DFT results

Crystal & Space group & Functional & Atomic volume [Å^3/atom] & experiment \\
\hline
defect chalcopyrite CdGa2S4 & I-4 & PBE & 23.5 & volume 22.37 Å³/atom (diffraction) \\